Relaxed structures from a DFT study of C on O's site in ZrSiO4 (I41/amd)

They can include metastable forms and reference structures, such as a clean host or a free molecule. Learned potentials proposed many of the starting structures, and made any amorphous part.

A periodic cell (CO167Si42Zr42, charge -2), relaxed in r2SCAN:
252
Lattice="-13.2452 0 5.988 -6.6226 -13.2452 0 3.3113 3.3113 14.9701" pbc="T T T"
O -4.52 -8.263 0.328
Si -3.312 -4.97 0.746
C -6.623 -12.847 1.151
O -6.624 -10.241 1.279
O -9.927 -12.803 1.821
O -3.302 -6.189 1.821
O -3.328 -3.757 1.823
Si -6.622 -4.965 2.242
Zr -3.277 -1.655 2.229
Si -6.625 -11.557 2.266
O -7.854 -8.227 2.695
O -5.391 -8.226 2.697
O -5.39 -1.653 2.663
O -1.253 -1.746 2.711
O -12.023 -11.587 3.313
O -7.842 -4.964 3.314
O -5.404 -4.968 3.317
O -7.842 -11.478 3.395
O -5.407 -11.477 3.394
Zr -9.91 -11.588 3.747
Si -6.623 -8.251 3.75
Zr -9.937 -4.968 3.735
Zr -3.309 -4.962 3.739
Si -6.607 -1.654 3.735
O -9.913 -2.881 4.149
O -9.946 -9.493 4.172
O -9.942 -7.054 4.172
O -3.3 -7.051 4.177
O -3.334 -2.884 4.177
O -3.307 -0.434 4.169
O -13.242 -9.498 4.809
O -6.623 -9.454 4.843
O -13.244 -7.06 4.817
O -6.624 -7.034 4.83
O -6.61 -2.873 4.809
O -6.607 -0.436 4.808
O 0 -0.433 4.797
Zr -13.245 -11.589 5.231
Zr -6.625 -11.569 5.234
Si -9.939 -8.275 5.241
Zr -6.62 -4.959 5.24
Si -9.916 -1.665 5.229
Si -3.314 -1.656 5.234
Zr -13.245 -4.955 5.255
O -17.717 -11.52 5.615
O -15.306 -11.6 5.683
O -11.158 -11.59 5.666
O -8.72 -11.593 5.688
O -11.143 -4.975 5.657
O -8.708 -4.965 5.665
O -4.53 -4.971 5.669
O -2.091 -4.965 5.67
O -15.332 -8.281 6.308
O -11.155 -8.28 6.317
O -8.72 -8.272 6.315
O -4.526 -8.271 6.319
O -11.114 -1.704 6.306
O -8.688 -1.654 6.293
O -4.53 -1.653 6.314
O -2.096 -1.658 6.31
Si -16.551 -11.583 6.732
Si -9.945 -11.593 6.742
Zr -13.249 -8.281 6.735
Zr -6.622 -8.272 6.736
Si -9.93 -4.969 6.735
Si -3.311 -4.97 6.741
Zr -6.624 -1.651 6.736
Zr -13.244 -1.572 6.696
O -13.245 -3.794 7.139
O -13.24 -10.37 7.164
O -6.633 -10.366 7.163
O -13.245 -6.223 7.181
O -6.622 -6.182 7.169
O -6.618 -3.744 7.164
O -6.614 0.433 7.165
O -0.008 0.43 7.156
O -16.551 -10.366 7.814
O -9.946 -10.373 7.816
O -9.936 -6.19 7.807
O -3.31 -6.19 7.812
O -9.915 -3.757 7.814
O -3.314 -3.751 7.812
O -9.939 0.444 7.809
O -3.328 0.433 7.815
Si -13.25 -11.59 8.233
Zr -16.565 -8.28 8.237
Zr -9.937 -8.279 8.234
Zr -3.31 -8.285 8.244
Si -13.245 -4.976 8.228
Si -6.621 -4.962 8.237
Zr -9.965 -1.653 8.218
Zr -3.313 -1.662 8.231
Si -0.007 1.651 8.223
O -1.223 -1.661 8.649
O -14.468 -8.284 8.662
O -12.024 -8.286 8.666
O -7.847 -8.276 8.654
O -5.407 -8.279 8.657
O -11.99 -1.745 8.699
O -7.849 -1.656 8.652
O -5.405 -1.66 8.661
O -14.468 -11.587 9.306
O -12.029 -11.591 9.307
O -14.462 -4.973 9.313
O -12.028 -4.976 9.311
O -7.84 -4.966 9.308
O -5.4 -4.964 9.308
O -1.226 1.645 9.298
O 1.216 1.65 9.286
Zr -16.587 -11.585 9.732
Si -13.248 -8.279 9.732
Si -6.628 -8.282 9.728
Zr -9.936 -4.962 9.727
Zr -3.31 -4.986 9.741
Si -13.244 -1.663 9.713
Si -6.633 -1.659 9.724
Si -0.003 -1.664 9.719
Zr -3.314 1.652 9.732
O -16.547 -9.492 10.164
O -9.931 -9.5 10.157
O -9.93 -7.06 10.154
O -3.311 -7.074 10.152
O -9.911 -2.883 10.163
O -3.312 -2.884 10.155
O -9.938 -0.433 10.155
O -3.313 -0.443 10.152
O -13.246 -9.499 10.803
O -6.643 -9.51 10.785
O -13.247 -7.06 10.805
O -6.636 -7.058 10.793
O -13.244 -2.87 10.823
O -6.627 -2.877 10.8
O -6.628 -0.439 10.797
O -0.005 -0.443 10.787
Si -16.552 -8.273 11.234
Si -9.928 -8.279 11.228
Si -3.31 -8.298 11.241
Zr -13.247 -4.957 11.225
Zr -6.62 -4.973 11.229
Si -9.931 -1.655 11.221
Si -3.311 -1.663 11.225
Zr -6.63 1.654 11.219
Zr 0.003 1.653 11.215
O -8.716 -4.971 11.648
O -4.535 1.65 11.647
O -2.098 1.649 11.645
O 2.09 1.611 11.602
O -17.774 -11.596 11.673
O -15.333 -11.593 11.652
O -11.155 -4.97 11.652
O -4.528 -4.983 11.656
O -2.095 -4.984 11.654
O -4.567 -8.302 12.249
O -15.332 -8.276 12.306
O -11.154 -8.278 12.292
O -8.713 -8.279 12.302
O -11.149 -1.657 12.297
O -8.713 -1.652 12.297
O -4.534 -1.656 12.291
O -2.09 -1.657 12.293
Zr -13.243 -8.277 12.723
Zr -6.597 -8.277 12.726
Si -9.934 -4.971 12.72
Si -3.311 -4.994 12.743
Zr -13.246 -1.651 12.705
Zr -6.622 -1.657 12.719
Zr 0.005 -1.658 12.715
Si -3.315 1.649 12.72
Si -9.926 1.651 12.726
O -13.235 -10.372 13.143
O -6.625 -10.38 13.135
O -13.244 -6.185 13.148
O -6.647 -6.173 13.135
O -6.624 -3.743 13.148
O -6.616 0.434 13.141
O -0.018 0.43 13.13
O -13.246 -3.746 13.153
O -16.546 -10.373 13.793
O -9.943 -10.374 13.788
O -9.937 -6.189 13.793
O -3.31 -6.18 13.834
O -9.932 -3.751 13.789
O -3.312 -3.734 13.773
O -9.921 0.43 13.796
O -3.315 0.429 13.788
Zr -9.929 -8.283 14.218
Si -13.246 -4.967 14.221
Si -6.628 -4.965 14.22
Zr -9.935 -1.661 14.218
Zr -3.309 -1.666 14.22
Si -0.014 1.646 14.21
Si -6.614 1.653 14.213
Zr -3.31 -8.388 14.357
O -14.459 -8.28 14.644
O -12.024 -8.277 14.636
O -5.462 -8.209 14.597
O -12.028 -1.662 14.637
O -7.841 -1.662 14.641
O -5.404 -1.657 14.639
O -1.221 -1.655 14.644
O -7.871 -8.289 14.664
O -14.466 -4.971 15.293
O -12.026 -4.967 15.291
O -7.851 -4.968 15.289
O -5.417 -4.954 15.297
O -5.396 1.648 15.286
O 1.184 1.607 15.286
O -7.836 1.652 15.275
O -1.242 1.658 15.273
Si -13.238 -8.281 15.716
Si -6.626 -8.273 15.714
Zr -9.934 -4.973 15.718
Zr -3.311 -4.978 15.709
Si -6.621 -1.66 15.713
Zr -9.932 1.649 15.702
Zr -3.304 1.655 15.719
O -16.556 -9.508 16.129
O -9.944 -9.499 16.144
O -9.942 -7.059 16.145
O -9.932 -2.887 16.13
O -3.311 -2.864 16.134
O -9.933 -0.456 16.13
O -3.311 -0.431 16.144
O -13.223 -9.508 16.773
O -13.228 -7.056 16.779
O -6.629 -7.055 16.794
O -13.253 -2.883 16.78
O -6.622 -2.877 16.786
O -6.617 -0.438 16.779
Si -9.936 -8.28 17.218
Zr -13.247 -4.973 17.218
Zr -6.614 -4.971 17.218
Si -9.934 -1.671 17.21
Zr -6.619 1.656 17.204
O -11.15 -4.961 17.637
O -8.713 -4.964 17.638
O -8.708 1.612 17.59
O -4.521 1.653 17.637
O -15.299 -8.302 18.237
O -11.155 -8.28 18.29
O -11.162 -1.686 18.268
O -8.707 -1.684 18.27
Zr -13.267 -8.275 18.714
Si -9.932 -4.963 18.712
Si -9.932 1.6 18.662
O -13.221 -6.173 19.123
O -13.25 -3.745 19.134
O -6.617 2.866 19.125
O -9.932 0.364 19.694
O -9.932 2.84 19.671
Si -13.242 -4.965 20.208
O -12.034 -1.667 20.625

A periodic cell (CO167Si42Zr42, atomic moments summing to 1.1 μB), relaxed in r2SCAN:
252
Lattice="-13.2452 0 5.988 -6.6226 -13.2452 0 3.3113 3.3113 14.9701" pbc="T T T"
O -4.534 -8.271 0.326
Si -3.31 -4.969 0.748
O -6.624 -10.314 1.166
C -6.624 -12.907 1.313
O -9.907 -12.802 1.832
O -3.311 -6.187 1.822
O -3.31 -3.75 1.821
Si -6.622 -4.951 2.249
Zr -3.3 -1.654 2.241
Si -6.625 -11.443 2.326
O -7.842 -8.262 2.681
O -5.404 -8.262 2.681
O -1.226 -1.698 2.668
O -5.397 -1.649 2.671
O -12.028 -11.586 3.323
O -7.842 -4.957 3.319
O -5.403 -4.957 3.32
O -7.851 -11.437 3.39
O -5.399 -11.439 3.389
Zr -9.933 -4.966 3.741
Zr -3.313 -4.962 3.744
Si -6.617 -1.65 3.742
Zr -9.938 -11.58 3.76
Si -6.623 -8.255 3.756
O -9.949 -9.489 4.173
O -9.937 -7.054 4.172
O -3.311 -7.052 4.171
O -9.921 -2.877 4.157
O -3.315 -2.871 4.168
O -3.301 -0.429 4.17
O -13.25 -9.511 4.815
O -13.247 -7.076 4.814
O -6.624 -7.033 4.823
O -6.62 -2.868 4.815
O -6.621 -0.433 4.816
O -0.001 -0.417 4.789
O -6.624 -9.456 4.852
Zr -13.254 -11.597 5.245
Si -9.939 -8.272 5.247
Zr -13.245 -5.005 5.231
Zr -6.623 -4.953 5.244
Si -9.922 -1.661 5.232
Si -3.309 -1.651 5.239
Zr -6.626 -11.564 5.273
O -17.794 -11.595 5.669
O -15.351 -11.595 5.669
O -11.164 -11.588 5.673
O -8.725 -11.589 5.689
O -11.155 -4.973 5.664
O -8.716 -4.962 5.666
O -4.531 -4.96 5.666
O -2.091 -4.96 5.665
O -15.339 -8.283 6.313
O -11.159 -8.279 6.318
O -8.72 -8.27 6.32
O -4.527 -8.27 6.318
O -11.144 -1.683 6.296
O -4.53 -1.651 6.312
O -2.091 -1.651 6.313
O -8.707 -1.649 6.31
Si -16.572 -11.588 6.743
Si -9.948 -11.588 6.75
Zr -13.25 -8.302 6.741
Zr -6.624 -8.262 6.747
Si -9.936 -4.967 6.738
Si -3.311 -4.961 6.736
Zr -13.243 -1.762 6.67
Zr -6.622 -1.653 6.74
O -13.251 -10.38 7.166
O -6.627 -10.363 7.174
O -13.247 -6.231 7.167
O -6.624 -6.177 7.166
O -13.245 -3.816 7.154
O -6.624 -3.741 7.166
O -6.628 0.433 7.166
O -0.004 0.438 7.166
O -16.563 -10.365 7.811
O -9.947 -10.369 7.821
O -9.937 -6.186 7.812
O -3.31 -6.18 7.809
O -9.935 -3.749 7.812
O -3.312 -3.743 7.81
O -9.962 0.443 7.82
O -3.325 0.438 7.821
Si -13.25 -11.596 8.241
Zr -16.557 -8.277 8.237
Zr -9.937 -8.277 8.241
Zr -3.309 -8.275 8.232
Si -13.245 -5.016 8.241
Si -6.623 -4.96 8.238
Zr -9.942 -1.654 8.231
Zr -3.312 -1.651 8.235
Si -0.003 1.656 8.239
O -14.467 -8.286 8.664
O -12.026 -8.288 8.665
O -7.844 -8.272 8.664
O -5.401 -8.272 8.662
O -12.017 -1.697 8.657
O -7.846 -1.652 8.661
O -5.405 -1.654 8.661
O -1.221 -1.655 8.656
O -14.468 -11.589 9.312
O -12.03 -11.592 9.312
O -14.464 -4.988 9.31
O -12.026 -4.989 9.311
O -7.841 -4.964 9.311
O -5.403 -4.961 9.309
O -1.222 1.654 9.311
O 1.219 1.655 9.305
Zr -16.558 -11.58 9.748
Zr -9.938 -11.587 9.737
Si -13.247 -8.282 9.736
Si -6.623 -8.275 9.732
Zr -9.933 -4.964 9.733
Zr -3.311 -4.961 9.728
Si -13.244 -1.655 9.718
Si -6.626 -1.654 9.732
Si -0.001 -1.657 9.728
O -3.31 -7.054 10.149
O -16.544 -9.489 10.162
O -9.932 -9.496 10.163
O -9.932 -7.057 10.16
O -9.93 -2.874 10.158
O -3.312 -2.871 10.155
O -9.944 -0.431 10.158
O -3.312 -0.433 10.158
O -13.245 -9.499 10.81
O -6.623 -9.496 10.804
O -13.245 -7.061 10.808
O -6.623 -7.058 10.808
O -13.244 -2.866 10.809
O -6.624 -2.873 10.805
O -6.624 -0.435 10.806
O 0 -0.438 10.801
Si -16.553 -8.27 11.232
Si -9.932 -8.275 11.232
Si -3.31 -8.275 11.215
Zr -13.245 -4.962 11.23
Zr -6.621 -4.964 11.231
Si -9.936 -1.652 11.228
Si -3.312 -1.653 11.229
Zr -6.621 1.656 11.232
Zr 0 1.653 11.225
O -4.53 -4.958 11.648
O -2.092 -4.959 11.648
O 2.092 1.649 11.637
O -17.771 -11.593 11.676
O -15.333 -11.589 11.659
O -11.152 -4.964 11.654
O -8.712 -4.968 11.655
O -4.53 1.659 11.655
O -2.092 1.659 11.653
O -15.334 -8.272 12.306
O -11.15 -8.275 12.306
O -8.712 -8.275 12.305
O -4.531 -8.272 12.288
O -11.155 -1.652 12.302
O -8.716 -1.654 12.301
O -4.532 -1.653 12.301
O -2.092 -1.654 12.3
Zr -13.242 -8.275 12.728
Zr -6.625 -8.281 12.726
Si -9.932 -4.967 12.725
Si -3.311 -4.956 12.72
Zr -6.624 -1.655 12.725
Zr 0 -1.659 12.721
Zr -13.246 -1.65 12.717
Si -9.925 1.654 12.735
Si -3.31 1.661 12.726
O -6.623 -10.372 13.146
O -13.243 -6.182 13.149
O -13.244 -3.742 13.149
O -6.622 -3.748 13.15
O -0.01 0.432 13.139
O -13.24 -10.368 13.152
O -6.616 -6.189 13.155
O -6.618 0.437 13.15
O -16.546 -10.371 13.804
O -9.932 -10.365 13.799
O -9.93 -6.186 13.798
O -3.311 -6.178 13.786
O -9.933 -3.748 13.796
O -3.31 -3.738 13.794
O -9.922 0.435 13.807
O -3.31 0.442 13.797
Zr -9.929 -8.276 14.227
Zr -3.311 -8.266 14.179
Si -13.244 -4.962 14.221
Si -6.621 -4.966 14.224
Zr -9.934 -1.658 14.222
Zr -3.311 -1.644 14.22
Si -0.008 1.649 14.214
Si -6.617 1.657 14.222
O -14.462 -8.275 14.647
O -12.021 -8.275 14.649
O -12.026 -1.656 14.644
O -7.841 -1.659 14.645
O -5.402 -1.655 14.646
O -1.219 -1.654 14.646
O -7.829 -8.28 14.651
O -5.386 -8.283 14.652
O -14.463 -4.964 15.293
O -12.025 -4.966 15.295
O -7.841 -4.965 15.295
O -5.401 -4.959 15.296
O 1.214 1.627 15.278
O -7.837 1.655 15.292
O -5.399 1.657 15.295
O -1.223 1.663 15.291
Si -13.242 -8.277 15.718
Si -6.609 -8.276 15.725
Zr -9.932 -4.968 15.717
Zr -3.311 -4.934 15.713
Si -6.622 -1.658 15.718
Zr -9.931 1.653 15.716
Zr -3.307 1.663 15.721
O -16.555 -9.497 16.138
O -9.932 -9.493 16.146
O -9.933 -7.058 16.145
O -9.934 -2.881 16.14
O -3.31 -2.856 16.144
O -9.933 -0.442 16.145
O -3.309 -0.424 16.143
O -13.242 -9.496 16.791
O -13.243 -7.059 16.793
O -6.619 -7.053 16.793
O -13.248 -2.877 16.789
O -6.619 -2.876 16.792
O -6.623 -0.437 16.788
Si -9.933 -8.275 17.22
Zr -13.247 -4.967 17.216
Zr -6.623 -4.966 17.219
Si -9.934 -1.664 17.215
Zr -6.618 1.654 17.211
O -11.155 -4.977 17.64
O -8.716 -4.972 17.64
O -8.71 1.649 17.625
O -4.525 1.661 17.64
O -15.336 -8.273 18.276
O -11.156 -8.279 18.29
O -11.155 -1.676 18.284
O -8.713 -1.675 18.285
Zr -13.243 -8.282 18.712
Si -9.936 -4.982 18.71
Si -9.932 1.648 18.69
O -13.252 -6.191 19.141
O -13.246 -3.751 19.136
O -6.62 2.874 19.133
O -9.933 0.407 19.741
O -9.932 2.873 19.751
Si -13.248 -4.969 20.212
O -12.025 -1.664 20.632

A periodic cell (CO167Si42Zr42, charge +2), relaxed in r2SCAN:
252
Lattice="-13.2452 0 5.988 -6.6226 -13.2452 0 3.3113 3.3113 14.9701" pbc="T T T"
O -4.544 -8.317 0.329
Si -3.298 -4.969 0.749
O -6.625 -10.708 1.14
O -9.91 -12.815 1.823
O -3.316 -6.19 1.819
O -3.273 -3.74 1.82
C -0.001 -0.283 1.971
Si -6.62 -4.989 2.242
Zr -3.392 -1.636 2.236
Si -6.626 -11.687 2.421
O -1.086 -1.182 2.609
O -7.832 -8.344 2.663
O -5.417 -8.343 2.664
O -5.408 -1.668 2.669
O -12.03 -11.605 3.317
O -7.838 -4.979 3.316
O -5.395 -4.962 3.308
O -7.867 -11.512 3.427
O -5.385 -11.509 3.426
Zr -9.927 -4.982 3.736
Zr -3.313 -4.978 3.74
Si -6.636 -1.666 3.74
Zr -9.956 -11.571 3.773
Si -6.625 -8.291 3.753
O -3.199 -2.841 4.119
O -9.949 -9.497 4.177
O -9.928 -7.066 4.166
O -3.326 -7.061 4.163
O -9.935 -2.888 4.162
O -3.301 -0.432 4.164
O -13.254 -9.535 4.812
O -13.252 -7.111 4.802
O -6.622 -7.048 4.796
O -6.621 -2.883 4.808
O -6.62 -0.449 4.81
O -6.627 -9.47 4.869
O 0.005 -0.38 4.936
Zr -13.258 -11.611 5.242
Si -9.939 -8.277 5.249
Zr -13.243 -5.079 5.195
Zr -6.625 -4.969 5.236
Si -9.921 -1.671 5.233
Si -3.277 -1.652 5.237
Zr -6.629 -11.52 5.346
O -4.524 -4.937 5.648
O -17.809 -11.663 5.663
O -15.358 -11.601 5.662
O -11.169 -11.6 5.676
O -8.729 -11.585 5.71
O -11.17 -4.973 5.663
O -8.722 -4.957 5.665
O -2.089 -4.954 5.653
O -15.346 -8.299 6.316
O -11.162 -8.283 6.316
O -8.72 -8.273 6.323
O -4.534 -8.276 6.317
O -11.142 -1.7 6.317
O -8.703 -1.654 6.312
O -4.509 -1.679 6.291
O -2.062 -1.653 6.314
Zr -13.238 -1.924 6.528
Si -16.58 -11.598 6.732
Zr -13.25 -8.334 6.739
Si -9.945 -4.962 6.735
Si -3.309 -4.956 6.729
Zr -6.589 -1.667 6.722
Si -9.958 -11.593 6.762
Zr -6.628 -8.25 6.755
O -13.247 -6.247 7.141
O -13.256 -10.401 7.164
O -6.631 -10.349 7.21
O -6.62 -6.174 7.155
O -13.243 -3.82 7.203
O -6.621 -3.741 7.159
O -6.63 0.411 7.164
O -0.007 0.451 7.225
O -16.575 -10.382 7.808
O -9.957 -10.373 7.831
O -9.937 -6.178 7.811
O -3.313 -6.179 7.795
O -9.968 -3.732 7.805
O -3.305 -3.74 7.806
O -9.96 0.43 7.81
O -3.328 0.425 7.825
Si -13.25 -11.616 8.24
Zr -16.553 -8.29 8.233
Zr -9.939 -8.282 8.241
Zr -3.31 -8.274 8.222
Si -13.244 -5.07 8.246
Si -6.622 -4.958 8.234
Zr -3.306 -1.658 8.246
Zr -9.842 -1.636 8.224
Si -6.631 -11.572 8.283
O -12.155 -1.182 8.594
O -14.469 -8.301 8.661
O -12.032 -8.298 8.661
O -7.847 -8.268 8.664
O -5.406 -8.268 8.663
O -7.828 -1.665 8.661
O -5.395 -1.665 8.65
O -1.212 -1.66 8.677
O -14.471 -11.611 9.308
O -12.034 -11.607 9.312
O -14.466 -5.032 9.304
O -12.024 -5.028 9.306
O -7.848 -4.953 9.298
O -5.404 -4.967 9.307
O -1.232 1.667 9.341
O 1.22 1.666 9.333
Si -13.249 -8.299 9.734
Si -6.627 -8.276 9.735
Zr -9.93 -4.98 9.728
Zr -3.31 -4.965 9.721
Si -6.6 -1.665 9.736
Zr -3.324 1.653 9.747
Zr -16.543 -11.573 9.76
Si 0.006 -1.662 9.755
Si -13.241 -1.531 9.838
O -3.308 -7.051 10.131
O -10.034 -2.844 10.109
O -16.549 -9.494 10.162
O -9.936 -9.501 10.163
O -9.937 -7.06 10.159
O -3.309 -2.88 10.157
O -9.937 -0.434 10.153
O -3.308 -0.445 10.165
O -13.243 -2.869 10.665
O -13.249 -9.512 10.81
O -6.629 -9.495 10.812
O -13.247 -7.074 10.806
O -6.633 -7.058 10.808
O -6.615 -2.886 10.802
O -6.615 -0.447 10.804
O 0.007 -0.442 10.821
Si -16.559 -8.273 11.232
Si -9.938 -8.281 11.232
Si -3.312 -8.273 11.189
Zr -13.244 -5.004 11.219
Zr -6.619 -4.976 11.231
Si -9.952 -1.656 11.227
Si -3.309 -1.665 11.235
Zr -6.62 1.645 11.232
Zr -0.013 1.654 11.241
O -11.157 -4.959 11.643
O -8.719 -4.952 11.64
O 2.085 1.685 11.638
O -17.774 -11.589 11.696
O -15.333 -11.599 11.658
O -4.529 -4.98 11.658
O -2.091 -4.981 11.655
O -4.534 1.647 11.657
O -2.095 1.649 11.667
O -15.339 -8.274 12.301
O -11.156 -8.281 12.305
O -8.717 -8.284 12.306
O -4.528 -8.266 12.272
O -11.172 -1.657 12.301
O -8.723 -1.686 12.284
O -4.529 -1.673 12.306
O -2.091 -1.672 12.311
Zr -13.244 -8.289 12.731
Zr -6.638 -8.289 12.72
Si -9.936 -4.969 12.718
Si -3.309 -4.968 12.727
Zr -6.619 -1.67 12.724
Zr -0.003 -1.676 12.732
Si -9.92 1.648 12.742
Si -3.317 1.647 12.731
Zr -13.239 -1.636 12.801
O -13.247 -6.181 13.135
O -13.246 -3.741 13.116
O -6.626 0.42 13.146
O -13.246 -10.381 13.15
O -6.618 -10.382 13.158
O -6.615 -6.205 13.155
O -6.614 -3.763 13.151
O 0.006 0.421 13.157
O -16.542 -10.376 13.808
O -9.941 -10.38 13.804
O -9.93 -6.191 13.788
O -3.309 -6.195 13.811
O -9.937 -3.752 13.791
O -3.307 -3.768 13.818
O -9.922 0.423 13.809
O -3.315 0.426 13.802
Zr -3.312 -8.258 14.114
Zr -9.934 -8.285 14.223
Si -13.246 -4.958 14.206
Si -6.616 -4.983 14.224
Zr -9.922 -1.669 14.225
Zr -3.31 -1.671 14.223
Si -6.627 1.641 14.215
Si -0.004 1.64 14.223
O -14.463 -8.281 14.64
O -12.023 -8.286 14.643
O -7.825 -8.283 14.645
O -5.373 -8.349 14.647
O -7.838 -1.672 14.641
O -5.399 -1.669 14.646
O -12.022 -1.662 14.664
O -1.209 -1.656 14.652
O -14.464 -4.956 15.283
O -12.027 -4.959 15.28
O -7.835 -4.976 15.296
O -5.39 -5.005 15.296
O -7.84 1.64 15.291
O -5.408 1.639 15.29
O 1.219 1.612 15.305
O -1.222 1.655 15.301
Si -13.244 -8.286 15.713
Si -6.604 -8.286 15.715
Zr -9.936 -4.984 15.704
Zr -3.313 -4.994 15.738
Si -6.619 -1.672 15.716
Zr -3.336 1.641 15.703
Zr -9.931 1.652 15.707
O -16.557 -9.499 16.125
O -9.929 -9.516 16.142
O -9.935 -7.076 16.136
O -9.93 -2.893 16.127
O -3.31 -0.461 16.136
O -3.307 -2.916 16.153
O -9.931 -0.446 16.156
O -13.243 -9.506 16.787
O -13.243 -7.067 16.786
O -6.608 -7.071 16.792
O -13.247 -2.887 16.804
O -6.608 -2.895 16.786
O -6.631 -0.453 16.791
Si -9.935 -8.294 17.21
Zr -13.248 -4.982 17.21
Zr -6.631 -4.981 17.216
Si -9.932 -1.682 17.207
Zr -6.62 1.644 17.203
O -11.159 -5 17.629
O -8.718 -4.998 17.633
O -4.531 1.642 17.632
O -8.706 1.685 17.618
O -15.341 -8.271 18.259
O -11.155 -8.297 18.285
O -11.151 -1.712 18.282
O -8.712 -1.715 18.28
Zr -13.235 -8.295 18.7
Si -9.94 -5.018 18.697
Si -9.932 1.673 18.663
O -13.261 -6.212 19.142
O -13.251 -3.768 19.145
O -6.623 2.861 19.135
O -9.928 0.376 19.661
O -9.93 2.853 19.799
Si -13.254 -4.991 20.212
O -12.007 -1.664 20.636
